Calculated properties

Au5Sn (P-1) by PBEsol → mean atomic volume 17.9 Å^3/atom [lab value: Au5Sn (R32): volume = 17.88 Å³/atom (diffraction)]
rock-salt NaH by PBEsol → length of lattice vector a 4.791 Å, density ρ 1.449 g/cc, avg. NN distance rNN 2.396 Å [lab value: a = 4.88 Å (rock salt, X-ray diffraction), density = 1.36 g/cm³ (rock-salt)]
ordered Ba0.25Sr0.5Ca0.25O (Cmmm, orthorhombic), biaxially strained by -0.8% in the (001) plane by r²SCAN → length of lattice vector a 7.273 Å, b 10.25 Å, c-axis lattice parameter 3.662 Å, density ρ 5.067 g/cc, avg. NN distance rNN 2.516 Å, minimum distance from Ba to its nearest neighbors 2.672 Å
Pb2AlNbO6 (Pmm2) by r²SCAN (remark: doubtful) → conduction-band effective mass 0.87 m0
AgCuIn2S2Te2 (C2) by r2SCAN0 → calculated bandgap energy 1.91 eV
K2ThI2Br4 (C2/m, monoclinic) by PET-OMat-S+D3(BJ) (machine-learned potential) (remark: doubtful: the cell and its end members may not have kept one structure) → enthalpy of mixing ΔH_mix from the P-31m end members K2ThI6 and K2ThBr6 0.195 meV atom⁻¹
MgRuSn (Pmmm, orthorhombic) by PET-OMat-S (machine-learned potential) (remark: without LO-TO splitting) → ω_max(Γ) 292 1/cm
HfZr3Ni2Ga6 (R3m) by PBEsol → heat of formation -0.59 eV atom⁻¹
ordered In0.5Ga0.5P0.5Sb0.5 (P3m1, trigonal), biaxially strained by -3% in the (0001) plane by r²SCAN → relative change in the (0001) interplanar spacing 1.546 %
GeS (P4/nmm, tetragonal) by HLE17 → calculated bandgap energy 1.31 eV [lab value: GeS (orthorhombic, Pnma): band gap = 1.8 eV]
Ti4CuAl3 (P4/mmm) by r²SCAN → density ρ 4.493 g/cc, avg. NN distance rNN 2.761 Å, length of lattice vector a 2.805 Å, c-axis lattice parameter 15.78 Å, ⟨d⟩ from the Ti site to its 8 NNs 2.783 Å
Mg2CuInSe4 (Cm, monoclinic) by r²SCAN → mean atomic volume 25.5 Å^3/atom
K2NiF4-type Ca2SiO4, biaxially strained by -1% in the (100) plane by rigid-ion Morse (force field) (remark: without LO-TO splitting) → ω_max(Γ) 849 1/cm
Sc2HfN2 (R-3m, rhombohedral) by r2SCAN+D3(BJ) → lowest zone-center optical phonon frequency (negative if imaginary) 159.4 1/cm
YCoAl5 (P4/mmm, tetragonal), uniaxial strain ∥ [100]: +3%, transverse dimensions constant by OFR2 → near-Fermi-level density of states (DOS, window half-width ≈ 0.2 eV) 0.280 states/eV per atom, strain energy 8.823 meV atom⁻¹, uniaxial stress σ (positive in tension) 5.884 GPa
Pb6S5 (C2/m, monoclinic), biaxially strained by -1% in the (001) plane by PBEsol → lowest zone-center optical phonon frequency (negative if imaginary) 34.26 1/cm